## TiTaSiGe (Pmm2)
DFT-PBEsol results
average DOS within approximately ±0.2 eV of the Fermi level: 0.494 states/eV per atom

## Mn2SSe (C222)
DFT-PBE results
remark: doubtful
directionally averaged hole effective mass (harmonic mean): 1.686 mₑ

## Ca3In2As4 (Pnnm), (010) in-plane biaxial strain of -1.5%
HSEsol results
calculated E_g (direct): 0.873 eV

## ThGeO4 (I41/amd), -2% uniaxial strain along [100]
DFT-r2SCAN results
E_strained − E_unstrained: 4.758 meV per atom
uniaxial normal stress (compression negative): -5.379 GPa

## orthorhombic silicon(IV) selenide, (100) in-plane biaxial strain of +1.5%
DFT (LDA) results
remark: doubtful: it relaxed to a cell whose proportions differ from the given one's by over 8%
calculated E_g (direct): 1.625 eV

## MoSnSe4, nanosheet
DFT-PBEsol results
WF: 5.21 eV

## Cr2WHfN4 (P3m1)
DFT-PBE results
remark: doubtful
average DOS within approximately ±0.4 eV of the Fermi level: 0.535 states/eV per atom

## La2YNbO7 (Ama2)
DFT (LDA) results
volume per atom: 13.6 Å^3/atom

## Nb4VN5 (C2/m)
DFT-r2SCAN results
remark: not the ground state; doubtful: it includes the strain energy of another functional's geometry
enthalpy of formation: -1.14 eV per atom

## Ga3AlPAs3 (Amm2), +1.6% uniaxial strain along [010]
PET-OMAD-S (machine-learned potential) results
volume per atom: 22.3 Å^3/atom

## HfNb3Se5O3 (Pmm2)
DFT-r2SCAN results
average DOS within approximately ±0.4 eV of the Fermi level: 0.294 states/eV per atom

## Sr2ZnTeO6 (C2/m)
HSE06@PBE results
calculated E_g (direct): 3.370 eV
lab value: band gap = 4.14 eV (powder, 298 K, diffuse reflectance)

## Ti2TaVSi4 (Pmmm), +1.2% uniaxial strain along [100]
DFT-PBEsol results
cell parameter a: 3.525 Å
unit-cell parameter b: 4.312 Å
c: 7.433 Å
density ρ: 6.466 g/cc
mean nearest-neighbour (NN) spacing: 2.541 Å
shortest bond length from Ta to its first coordination sphere: 2.617 Å

## Mo2V2S7Se (Pm), [001] axis strained uniaxially by -2%
PBE+D3(BJ) results
cell parameter a: 5.478 Å
unit-cell parameter b: 3.165 Å
c: 11.66 Å
density ρ: 4.907 g/cc
mean nearest-neighbour (NN) spacing: 2.376 Å
shortest bond length from V to its first coordination sphere: 2.340 Å

## SnPbCd2Zn4Te8 (Pm), -1.2% biaxial strain in the (010) plane
HSE06@PBE results
calculated E_g (direct): 1.731 eV

## RuFe2Pd (P4/mmm), (100) in-plane biaxial strain of -0.75%
DFT-PBEsol results
remark: not the ground state
calculated band gap: 0.00 eV

## In2GaAlS6 (P-6m2)
DFT-PBE results
C33: 136.7 GPa
C44: 37.78 GPa
Poisson's ratio from the Hill-averaged bulk and shear moduli: 0.327
longitudinal acoustic velocity (polycrystalline average): 5.304 km s⁻¹
S-wave velocity of the polycrystalline material: 2.691 km s⁻¹
Θ_D (elastic): 323.2 K

## TiCo2Mn (Fm-3m)
DFT-PBE results
total magnetic moment per atom: 1.24 μ_B/atom

## FeNi7 (C2/m)
PET-OMat-S (machine-learned potential) results
lowest optical phonon frequency at Γ (imaginary shown as negative): 142.7 cm-1

## MgCdZn2O4 (Pmm2), (100) in-plane biaxial strain of -3%
DFT (LDA) results
calculated E_g (direct): 0.818 eV

## Ba2ZrRuO6 (P4/mmm)
SevenNet-0 (machine-learned potential) results
bulk modulus K: 149 GPa

## hexagonal dilithium peroxide, [11-20] axis strained uniaxially by +1%
DFT (LDA) results
electron effective mass: 0.93 mₑ

## FeCoPtNi (Pmmm)
PET-OMat-S (machine-learned potential) results
remark: without LO-TO splitting
highest optical phonon frequency at Γ: 240 cm-1

## YZrS2 (R-3m), pressurized to 3 GPa
WC results
calculated band gap: 0.00 eV